Q: What does PBE give for TiSi [Cmmm] (-0.8% uniaxial strain along [001])?
A: The average DOS within approximately ±0.2 eV of the Fermi level is 0.605 states/eV per atom, the strain energy per atom is 0.429 meV per atom and the longitudinal stress in uniaxial tension (+) or compression (−) is -1.345 GPa.

Task: estimate the PET-OMat-S (machine-learned potential) result for MgY2NiAg [Cmmm].
Answer: B0 60 GPa

Q: What does MACE-MPA-0 (machine-learned potential) give for Mg₄PbSiO₈ [F4̄3m]?
A: The longitudinal wave velocity of the polycrystalline aggregate is 6.979 km s⁻¹, the vt (polycrystal) is 3.825 km s⁻¹ and the Debye temperature from elastic constants is 568.4 K.

Q: What does AM05 give for Ni₃GaBi [P6̄m2] (remark: doubtful: it includes the strain energy of another functional's geometry)?
A: The formation energy from the elements is 0.06 eV per atom.

Task: estimate the PBE0@PBE result for Li2CdSnS4 [Pmn21] (+3.6% biaxial strain in the (001) plane, other dimensions held).
Answer: calculated VBM–CBM gap 3.47 eV
Experimentally, unstrained Li2CdSnS4 (Pmn21) has a band gap of 3.26 eV (powder, diffuse reflectance).

Q: What does PBE give for a freestanding sheet of Mo₂TaS₅Se?
A: The avg. NN distance rNN is 2.437 Å, the separation of the outermost nuclei along the surface normal is 3.296 Å, the a is 3.276 Å, the b-axis lattice constant is 17.00 Å and the ⟨d⟩ from the Ta site to its 6 NNs is 2.461 Å.

Q: What does PET-MAD-S 1.6 (machine-learned potential) give for ZnIn2Se4 [Aem2] (+2.4% biaxial strain in the (001) plane, other dimensions held)?
A: The strain energy per atom is 7.044 meV per atom and the average in-plane stress (σxx + σyy)/2 (tensile > 0) is 1.621 GPa.

Q: What does rev-vdW-DF2 give for Ti₂Si [R3̄m] (remark: without LO-TO splitting)?
A: The maximum zone-center phonon frequency (no LO-TO splitting) is 407 cm⁻¹.

Q: What does r2SCAN give for thiospinel CuV₂S₄?
A: The average DOS within approximately ±0.4 eV of the Fermi level is 0.596 states/eV per atom, the spin polarization near EF is 92.95 % and the largest local magnetic moment (spin contribution) is 1.528 μ_B.

Task: estimate the PBEsol result for FePd [P6₃/mmc] (-1% biaxial strain in the (0001) plane).
Answer: strain perpendicular to the (0001) plane 0.724 %

Q: What does PBEsol give for HfZrVN3 [P3m1] (remark: doubtful)?
A: The formation energy from the elements is -1.67 eV per atom.

Q: What does r2SCAN+rVV10 give for Ti2NiCN2 [P3m1]?
A: The average DOS within approximately ±0.2 eV of the Fermi level is 0.491 states/eV per atom.

Q: What does r2SCAN give for Li2ZrSeO6 [R-3] (on the lattice of Li2ZrTeO6)?
A: The avg. NN distance rNN is 1.898 Å and the ⟨d⟩ from the Se site to its 6 NNs is 1.819 Å.

Task: estimate the PET-OMAD-S (machine-learned potential) result for TiWO₅ [Pmn2₁].
Answer: atomic volume 13.1 A^3/atom

Q: What does PBE give for TlCl [Fm-3m] (+2.25% uniaxial strain along [001])?
A: The density is 5.665 g/cm^3, the avg. NN distance rNN is 3.247 Å, the minimum first-shell coordination distance d_min of Tl is 3.247 Å, the maximum first-shell Tl–neighbour separation r_max is 3.334 Å and the mean lateral strain ε_lat is -0.413 %.
When unstrained TlCl (NaCl structure, Fm-3m) is measured, the density is 6.37 g/cm³.

Task: estimate the mBJ result for NaCrSe2 [C2/m] (at 2 GPa) (remark: not the ground state).
Answer: reciprocal of the direction-averaged inverse hole effective mass 0.521 mₑ and largest local magnetic moment (spin contribution) 2.749 μ_B
Experiment gives NaCrSe2 (R-3m) at ambient pressure an ordered moment of 2.3 μB (for Cr, neutron diffraction).

Task: estimate the AM05 result for ZrWN₂ [P4/mmm].
Answer: average DOS within approximately ±0.2 eV of the Fermi level 0.507 states/eV per atom and Fermi velocity averaged over the Fermi surface 6.205 10⁵ m/s

Task: estimate the r2SCAN result for Li₆FeB₄O₁₀ [P1̄].
Answer: largest local magnetic moment (spin contribution) 3.650 μ_B

Q: What does r2SCAN give for Mn₅In₃O₁₄ [P31m]?
A: The largest local magnetic moment (spin contribution) is 3.950 μ_B.

Q: What does PW91 give for Sn₂ZnS₂Se [P3m1]?
A: The conduction-band effective mass is 0.79 mₑ.

Q: What does PET-OMat-S (machine-learned potential) give for GeSiO4 [Cmmm] (+1% biaxial strain in the (001) plane)?
A: The atomic volume is 9.0 A^3/atom.

Task: estimate the CHGNet 0.3.0 (machine-learned potential) result for GeSi3O8 [P2/m] (-1% biaxial strain in the (010) plane).
Answer: strain energy per atom 2.035 meV per atom and average in-plane stress (σxx + σyy)/2 (tensile > 0) -3.914 GPa

Q: What does optB86b-vdW give for CdInAlO₄ [Imma] (+4.5% biaxial strain in the (001) plane)?
A: The reciprocal of the direction-averaged inverse hole effective mass is 1.474 mₑ.

Q: What does PBE give for Hf3Zr3CN5 [Cm] (+3% uniaxial strain along [100])?
A: The atomic volume is 12.3 A^3/atom.